Formula & Space group & Method & Lattice parameter a [Å] & c-axis length [Å] & experiment \\
\hline
ordered W0.5Mo0.5Se2 & P-3m1 & PBE+D3(BJ) & 3.277 & 25.50 & - \\
delafossite PdCoO2 & R-3m & PBE & 2.861 & 17.84 & a = 2.83, c = 17.745 Å (3R delafossite, powder X-ray diffraction) \\